DFT results

Task: estimate the vdW-DF3-opt2 result for L12 FePd$_3$.
Answer: ΔH$_f$ -0.1 eV/atom
As measured, it has a formation enthalpy of -63.99 kJ/mol (high-temperature direct synthesis calorimetry).